How well do first-principles methods describe ErPO4 (I41/amd)?

### Formation energy
| source | value | notes |
|---|---|---|
| experiment | -1985 kJ/mol, or -3.429 eV/atom | formation enthalpy, powder, 298 K, oxide-melt drop solution calorimetry |
| r2SCANh | -3.374 eV/atom | calculated |
| BEEF-vdW | -3.044 eV/atom | calculated |
| optB86b-vdW | -3.203 eV/atom | calculated |
| PBE0 | -3.22 eV/atom | calculated |
| GGA-PBEsol | -3.145 eV/atom | calculated |
| RPBE | -2.844 eV/atom | calculated |
| GGA-PBE | -3.029 eV/atom | calculated |
| HSE06+D3 | -3.277 eV/atom | calculated |
| r²SCAN | -3.337 eV/atom | calculated |
| revTPSS | -3.076 eV/atom | calculated |
| optB88-vdW | -3.254 eV/atom | calculated |
| LAK | -3.324 eV/atom | calculated |
| HSE | -3.206 eV/atom | calculated |
| LDA | -3.438 eV/atom | calculated |

### Lattice thermal conductivity at 300 K
| source | value | notes |
|---|---|---|
| experiment | 12.01 W/(m K) | thermal conductivity, polycrystal, 98% dense, 293 K, from thermal diffusivity and specific heat |
| r²SCAN | 16 W/(m K) | calculated |

### Lattice constant a
| source | value | notes |
|---|---|---|
| experiment | 6.863 Å | zircon |
| experiment | 6.851 Å | diffraction |
| experiment | 6.851 Å | xenotime, single crystal, single-crystal X-ray diffraction |
| experiment | 6.851 Å | diffraction |
| LAK | 6.861 Å | calculated |
| revTPSS | 6.87 Å | calculated |
| HSE06+D3 | 6.794 Å | calculated |
| GGA-PBE | 6.918 Å | calculated |
| vdW-DF-cx | 6.836 Å | calculated |
| r²SCAN | 6.835 Å | calculated |
| r2SCANh | 6.82 Å | calculated |
| LDA | 6.749 Å | calculated |
| HSE | 6.855 Å | calculated |
| B3LYP | 6.898 Å | calculated |
| PBE0 | 6.852 Å | calculated |
| revPBE | 6.984 Å | calculated |
| SCAN | 6.804 Å | calculated |
| GGA-PBEsol | 6.83 Å | calculated |

### Bulk modulus
| source | value | notes |
|---|---|---|
| experiment | 168 GPa | - |
| r²SCAN | 162 GPa | calculated |

### Volume
| source | value | notes |
|---|---|---|
| experiment | 11.73 Å³/atom | diffraction |
| GGA-PBE | 11.99 Å³/atom | calculated |
| vdW-DF2 | 12.39 Å³/atom | calculated |
| MACE-MPA-0 (machine-learned potential) | 12.03 Å³/atom | calculated |
| revPBE | 12.27 Å³/atom | calculated |
| PBE0 | 11.67 Å³/atom | calculated |
| rev-vdW-DF2 | 11.74 Å³/atom | calculated |
| r²SCAN | 11.62 Å³/atom | calculated |
| HSE | 11.67 Å³/atom | calculated |
| BEEF-vdW | 12.07 Å³/atom | calculated |
| revPBE+D3 | 11.77 Å³/atom | calculated |
| LDA | 11.22 Å³/atom | calculated |
| GGA-PBEsol | 11.57 Å³/atom | calculated |
| optB86b-vdW | 11.73 Å³/atom | calculated |
| HSEsol | 11.38 Å³/atom | calculated |

### Highest zone-center phonon (calculated without LO-TO splitting)
| source | value | notes |
|---|---|---|
| experiment | 1060 cm⁻¹ | single crystal, 295 K, polarised Raman scattering |
| experiment | 1058 cm⁻¹ | 295 K, micro-Raman |
| r2SCANh | 1083 cm⁻¹ | calculated |
| B3LYP | 1052 cm⁻¹ | calculated |
| r2SCAN+D3 | 1073 cm⁻¹ | calculated |
| PBE0 | 1080 cm⁻¹ | calculated |
| r2SCAN, harmonic | 1066 cm⁻¹ | calculated |
| GGA-PBEsol | 1045 cm⁻¹ | calculated |
| r2SCAN+D4 | 1072 cm⁻¹ | calculated |
| vdW-DF3-opt2 | 1035 cm⁻¹ | calculated |
| PET-OMat, harmonic, on a structure that the potential relaxed and DFT didn't | 1015 cm⁻¹ | calculated |
| LDA | 1072 cm⁻¹ | calculated |
| r²SCAN | 1065 cm⁻¹ | calculated |
| HSE | 1080 cm⁻¹ | calculated |
| vdW-DF-cx | 1041 cm⁻¹ | calculated |
| GGA-PBE | 1017 cm⁻¹ | calculated |